| crystal | space group | system | functional | shear modulus [GPa] | Young's modulus [GPa] | experiment |
|---|---|---|---|---|---|---|
| Li5Be4N3 | R-3m | - | r²SCAN | 30 | 77 | - |
| Pd6PtCd2Tl | Cmmm | no spin | r²SCAN | 34 | 95 | - |
| Li₃Nb₂B₆ | P-6m2, #187 | - | r²SCAN | 52 | 125 | - |
| CsP2N3F2 | P31m | - | r²SCAN | 32 | 74 | - |
| kappa-Co₃AlC | Pm-3m, #221 | NSP calculation | r²SCAN | 125 | 322 | - |
| Tl3SbTeSe2 | Cm | - | r2SCAN+rVV10 | 7 | 19 | - |
| Li₂IrCuZn₂ | P3m1, #156 | - | r²SCAN | 32 | 86 | - |
| V₂CN | P6₃/mmc, #194 | - | r²SCAN | 222 | 543 | - |
| Pb₆MgGe₇O₂₁ | R-3, #148 | - | r2SCAN+rVV10 | 35 | 86 | - |
| Li₂BeGeO₄ | Pc, #7 | - | r²SCAN | 68.4 | 170 | - |
| SbAsO4 | P21/m | - | r2SCAN+rVV10 | 21 | 53 | - |
| Gd₂NiSnO₆ | P2₁/c, #14 | - | r²SCAN | 71 | 188 | - |
| TiMn₂ Laves phase | - | - | r²SCAN | 93 | 206 | Young's modulus 217 GPa (micro-indentation at room temperature) |
| CsAlF4 | P-62m | - | r2SCAN+rVV10 | 27 | 67 | - |
| Pt2Si | P-62m | - | PBE | 29.5 | 84 | - |
| CrTcAl₂ | Fm-3m, #225 | - | r²SCAN | 80 | 205 | - |
| EuZr₄S₅ | P-6m2, #187 | - | r²SCAN | 71 | 178 | - |
| BaTe₂O₇ | P2/c, #13 | - | r²SCAN | 34 | 86 | - |
| AlVO₄ | F-43m, #216 | - | r²SCAN | 25 | 69 | - |
| TaRe | Pm-3m | - | r²SCAN | 160 | 407 | - |
| TbCo4B4 | P42/nmc | - | PBE | 105 | 274 | - |
| NbNi₂Si₂ | I4/mmm, #139 | - | r²SCAN | 92 | 241 | - |
| C₂₀Sb₃O₂F₅ | P-1, #2 | - | r2SCAN+rVV10 | 61 | 147 | - |
| VO | Pm-3m, #221 | - | PBE | 152 | 381 | - |